Computed values

DFT-PBEsol run on rutile (titanium dioxide) finished: theoretical band gap = 1.87 eV; vs experiment: band gap 3.03 eV (rutile)
DFT-PBE run on hexagonal Bi2Co3Cr3 (P-6m2) finished: theoretical band gap = 0.00 eV
DFT-PBE run on ScGaTa2O8 (Imm2), at 5 GPa finished: theoretical band gap = 2.45 eV
DFT-PBEsol run on sidorenkite (MnNa3CPO7), -1% uniaxial strain parallel to [001] finished: theoretical band gap = 2.00 eV
DFT (LDA) run on orthorhombic Zr2SnBaO6 (Pmm2) finished: theoretical band gap = 2.69 eV
DFT (LDA) run on orthorhombic Ta2AsP (Imm2), +1% uniaxial strain parallel to [010] finished: theoretical band gap = 0.00 eV
DFT (LDA) run on rhombohedral ZnMgO2 (R3m), under an applied pressure of 2 GPa finished: theoretical band gap = 1.59 eV; vs experiment: Mg0.5Zn0.5O (alloy): band gap 4.5 eV (film, metastable solid solution)
DFT-r2SCAN run on CuAu-type GaInP2 finished: theoretical band gap = 1.34 eV; vs experiment: GaInP2 (alloy, F-43m): band gap 1.9 eV (295 K)